[PBE+D3(BJ)] HfGe2NbO8 (Pmm2): mean atomic volume = 10.6 Å³/atom
[GLLB-SC] Zn2SSe (No. 115), -1% uniaxial strain parallel to [100]: calculated minimum direct band gap = 2.839 eV
[rVV10] SnZnS2 (No. 6), +2% uniaxial strain parallel to [100]: largest Sn–ligand distance in the first coordination shell = 2.693 Å, strain averaged over the two transverse directions = -0.330 %
[r2SCAN meta-GGA] In3GaP4 (No. 8), +1% strain along the [001] axis, no transverse cell relaxation: strain-induced change in total energy = 0.915 meV atom⁻¹, longitudinal stress in uniaxial tension (+) or compression (−) = 1.253 GPa
[DFT (PBE)] SnGe4 (No. 160) (remark: without LO-TO splitting): highest phonon wavenumber at q = 0 (without LO–TO splitting) = 256 cm^-1
[DFT (PBEsol)] TaNbN2 (No. 187), +1.2% equibiaxial strain in (10-10): DOS within ~0.2 eV of EF = 0.190 states/eV per atom, Fermi-surface average of vF = 4.335 10⁵ m/s, strain-induced change in total energy = 6.033 meV atom⁻¹, mean in-plane stress σ∥ (positive = tensile) = 8.152 GPa
[DFT (PBEsol)] SnSb (Pmna), -2% biaxial strain in the (001) plane (remark: doubtful: the k-mesh, or the interpolation on it, may be too coarse): DOS within ~0.2 eV of EF = 0.526 states/eV per atom
[optB88-vdW] Si5C3 (No. 8), shear strain of +1.5% between the [001] and [010] directions: DOS within ~0.2 eV of EF = 0.100 states/eV per atom, strain-induced change in total energy = 1.134 meV atom⁻¹, shearing stress = 1.935 GPa
[SCAN] SrAl2TiO6 (No. 123): calculated band gap = 0.53 eV
[PET-OMat-S (machine-learned potential)] Nb3MoN4 (Pmm2), +4.5% uniaxial strain along [010]: strain-induced change in total energy = 36.12 meV atom⁻¹, longitudinal stress in uniaxial tension (+) or compression (−) = 23.67 GPa
[DFT (PBE)] AgAuSn2 (No. 164): lowest optical phonon frequency at Γ (imaginary shown as negative) = 62.31 cm^-1
[DFT-LDA] SiGe (No. 8), +1.2% equibiaxial strain in (001): calculated minimum direct band gap = 0.574 eV
[DFT-LDA] Si2CGe (P3m1), at 8 GPa (remark: doubtful): mean atomic volume = 13.6 Å³/atom
[DFT (PBEsol)] MoSiC2 (P-4m2): DOS within ~0.2 eV of EF = 0.686 states/eV per atom, Fermi-surface average of vF = 3.849 10⁵ m/s
[DFT-LDA] InCuO (No. 15): calculated band gap = 0.00 eV
[PBE+D3(BJ)] Ga2Al3As4P (No. 160): mean atomic volume = 22.4 Å³/atom
[r2SCAN meta-GGA] Al5BN6 (R3): calculated minimum direct band gap = 5.128 eV
[HSE06 hybrid DFT] Mg4VN4 (No. 215), -2.4% equibiaxial strain in (110): highest spin magnetic moment among all atomic sites = 1.006 μB
[MACE-MPA-0+D3(BJ) (machine-learned potential)] CdHgI4 (No. 115), -2.25% equibiaxial strain in (001): strain-induced change in total energy = 2.386 meV atom⁻¹, mean in-plane stress σ∥ (positive = tensile) = -0.445 GPa
[DFT (PBE)] CsCl-type LiAg (No. 221): bulk modulus K = 42 GPa
[DFT (PBEsol)] YTaO4 (No. 115), P = 6 GPa: hole conductivity effective mass (directional harmonic mean) = 1.270 m₀
[DFT (PBEsol)] Zn2Hg2Se3Te (No. 6), +2.4% uniaxial strain parallel to [100]: cell parameter a = 7.174 Å, lattice parameter b = 4.176 Å, lattice parameter c = 7.220 Å, crystal density = 6.881 g/cc, mean nearest-neighbour (NN) spacing = 2.553 Å, min. Te–1NN distance = 2.639 Å
[DFT (PBE)] LuAl3O6 (No. 146), +0.75% equibiaxial strain in (11-20): electron band mass = 0.36 m₀
[r2SCAN meta-GGA] PbSi5Ge4C2 (No. 8): DOS within ~0.4 eV of EF = 0.088 states/eV per atom
[MACE-MPA-0 (machine-learned potential)] In4NAsSb2 (No. 160): mean atomic volume = 29.1 Å³/atom
[PET-OMat-S (machine-learned potential)] Zr6NiZn (Pm-3): formation energy = -0.09 eV atom⁻¹
[PBE+D2] MgCdTe2 (No. 115), +2.4% uniaxial strain parallel to [001]: strain-induced change in total energy = 1.118 meV atom⁻¹, longitudinal stress in uniaxial tension (+) or compression (−) = 0.460 GPa
[PET-OMat-S (machine-learned potential)] hexagonal Mg2Ni, -1% uniaxial strain parallel to [0001]: strain-induced change in total energy = 0.604 meV atom⁻¹, longitudinal stress in uniaxial tension (+) or compression (−) = -1.112 GPa
[WC] Bi2FeAlO6 (No. 146) (remark: doubtful: it includes the strain energy of another functional's geometry): formation energy = -1.68 eV atom⁻¹
[DFT (PBEsol)] RbKMg2F6 (P4/mmm): electron band mass = 0.48 m₀
[B3LYP] BaSnTi2O7 (Imma): calculated minimum direct band gap = 2.983 eV
[PBEsol+D3(BJ)] γ-CuBr (No. 216) (remark: doubtful): bulk modulus K = 67 GPa [experiment: bulk modulus = 36.6 GPa (powder, high-pressure neutron diffraction)]